Computed values

Compound, Space group, System, Theory, Result, measured
Sb2O3, Pccn, -, r2SCANh, calculated band gap 3.26 eV, "band gap 3.32 eV (powder, UV-Vis diffuse reflectance)"
YTaN₂, #62, (110) surface, r²SCAN, workfunction 3.13 eV, -